Experimentally, GaSe (P-6m2) has an ionisation energy of 5.4 eV (ultraviolet photoemission in ultrahigh vacuum).
Task: estimate the PBE+D3(BJ) result for a 2D sheet of 2H ε-gallium monoselenide (4L).
Answer: ionization potential 5.17 eV

Task: estimate the HSE06@PBE result for a (010)-oriented GaAl2As2P surface [#8] (thickness t = 6.0 Å).
Answer: ionization potential 5.79 eV

In experiments on TiO2 (anatase, I41/amd), the ionisation energy is 7.3 eV (valence band maximum relative to vacuum).
Task: estimate the PBE result for a (100)-oriented titanium(IV) oxide-II surface (thickness t = 6.8 Å).
Answer: ionization potential 7.78 eV

Q: What does vdW-DF2 give for a 2D sheet of r-boron nitride [#160] (layer number N = 1)?
A: The ionization potential is 6.05 eV.

Q: What does PBE give for the (11-20) surface of InGaNAs [R3m] (5.7 Å film)?
A: The ionization potential is 4.98 eV.

Task: estimate the WC result for a (0001) film of Y2O3 (about 10 Å thick, with Ga for the outermost Y).
Answer: ionization potential 6.50 eV

Q: What does PBEsol give for the (11-20) surface plane of zinc zirconate (ZnZrO3) [#161] (thickness t = 5.3 Å)?
A: The ionization potential is 6.63 eV.

Q: What does PBE give for a (001)-oriented RbBSe3 surface [#14] (thickness t = 11.9 Å)?
A: The ionization potential is 4.47 eV.

Task: estimate the r2SCAN+D3(BJ) result for a 2D sheet of Sb3GaSe4Te2 [#8] (2L) (remark: doubtful).
Answer: ionization potential 4.81 eV

Task: estimate the PBE result for a (11-20)-oriented InAlN2 surface [#156] (thickness t = 6.7 Å).
Answer: ionization potential 5.41 eV

Task: estimate the PBEsol result for a (001)-oriented orthorhombic barium dibromide surface [#62] (thickness t = 4.9 Å).
Answer: ionization potential 7.38 eV

Task: estimate the PBE result for the (110) surface of YScN2 [P4/mmm] (4.7 Å film).
Answer: ionization potential 2.84 eV

Measurements on CdS (phase not stated) find an ionisation energy of 6.7 eV (single crystal, (110) face, 1x1 surface).
Task: estimate the PBE result for the (110) surface plane of hawleyite (cadmium monosulfide) (thickness t = 16.5 Å).
Answer: ionization potential 5.99 eV

Q: What does HSE06@PBE give for a (010)-oriented SnGe2N4 surface [#11] (thickness t = 4.8 Å)?
A: The ionization potential is 6.67 eV.

Q: What does HSE06 give for a (11-20)-oriented CdHg2Se3 surface [#156] (thickness t = 6.5 Å)?
A: The ionization potential is 5.89 eV.

Q: What does PBE give for the (11-20) surface of GaAlNAs [P3m1] (3.6 Å film)?
A: The ionization potential is 5.46 eV.

Q: What does PBEsol give for a 2D sheet of Mg4I3Br5?
A: The ionization potential is 6.42 eV.

When AlAs (F-43m) is measured, the ionisation energy is 6 eV.
Q: What does PBEsol give for a (11-20)-oriented wurtzite aluminium arsenide surface (thickness t = 8.1 Å)?
A: The ionization potential is 5.54 eV.

Task: estimate the r2SCAN+rVV10 result for a (100)-oriented Cs2Se3 surface [#36] (thickness t = 16.2 Å).
Answer: ionization potential 4.59 eV

Task: estimate the PBEsol result for a 2D sheet of Sc6Se3Te4S2 (remark: doubtful).
Answer: ionization potential 5.68 eV

Q: What does r2SCAN+rVV10 give for a 2D sheet of SbAsO4 [#11] (2L)?
A: The ionization potential is 6.73 eV.

Task: estimate the PBE result for the (010) surface of GaAlSb2 [Cm] (11.0 Å film).
Answer: ionization potential 4.66 eV

Task: estimate the PW91 result for a (11-20)-oriented SiSn surface [#166] (H-terminated 4.2 Å slab).
Answer: ionization potential 5.01 eV

Q: What does HSE06@PBE give for a (110)-oriented fluorite-type strontium dichloride surface [#225] (thickness t = 12.2 Å)?
A: The ionization potential is 7.12 eV.

Q: What does TPSS give for a (110)-oriented cubic indium mononitride surface (thickness t = 12.5 Å)?
A: The ionization potential is 5.05 eV.

Task: estimate the r2SCAN result for a (11-20)-oriented Sn2GeSTe2 surface [#156] (thickness t = 6.3 Å).
Answer: ionization potential 4.56 eV

Q: What does PBE give for the (100) surface of Sc3Al2N5 [C2/m] (13.2 Å film)?
A: The ionization potential is 3.73 eV.

Task: estimate the PW91 result for the (111) surface plane of caesium hexachlorogermanate (Cs2GeCl6) [#225] (thickness t = 5.9 Å).
Answer: ionization potential 6.61 eV

Q: What does PBEsol give for the (11-20) surface of InGaAs2 [P3m1] (6.2 Å film)?
A: The ionization potential is 5.25 eV.

Q: What does HSE06@PBE give for a 2D sheet of In5GaTe6?
A: The ionization potential is 5.71 eV.

Q: What does r2SCAN+rVV10 give for the (010) surface plane of ditantalum pentoxide (Ta2O5) [#65] (thickness t = 19.5 Å)?
A: The ionization potential is 5.88 eV.

Task: estimate the HSEsol result for a (111)-oriented diamond cubic elemental silicon surface [#227] (H-terminated 9.4 Å slab).
Answer: ionization potential 5.24 eV